Calculated properties

compound	space group	case	theory	result	expt.
zincblende BeSe	-	-	PBEsol	lattice constant a 5.141 Å; density 4.302 g/cm³; mean distance to the nearest neighbour 2.226 Å; mean distance from Se to its 4 nearest neighbours 2.226 Å	a = 5.139 Å (sphalerite, 298 K), density 4.315 g/cm³ (sphalerite)
CrB-type NbB	-	ε_[010] = -0.5%, uniaxial	PBEsol	lattice constant a 3.281 Å; lattice constant b 8.647 Å; lattice constant c 3.155 Å; density 7.698 g/cm³; mean distance to the nearest neighbour 2.137 Å; shortest distance from B to its first shell of neighbours 1.878 Å	NbB (Cmcm): a = 3.296, b = 8.722, c = 3.165 Å (polycrystal, 295 K, powder X-ray diffraction, on the paper's own axes); unstrained NbB (Cmcm): density 7.5 g/cm³ (theoretical (X-ray) density)
half-Heusler LiZnAs	-	-	r2SCAN	lattice constant a 5.907 Å; density 4.746 g/cm³; mean distance to the nearest neighbour 2.558 Å	a = 5.94 Å (C1), density 4.58 g/cm³ (zincblende)
zincblende BP	F4̄3m	at 5 GPa	PBEsol	lattice constant a 4.476 Å; density 3.095 g/cm³; mean distance to the nearest neighbour 1.938 Å; shortest distance from P to its first shell of neighbours 1.938 Å; longest distance from P to its first shell of neighbours 1.938 Å; change in volume -2.757 %	BP (cubic, F-43m) at ambient pressure: a = 4.54 Å, density 2.9 g/cm³ (298 K)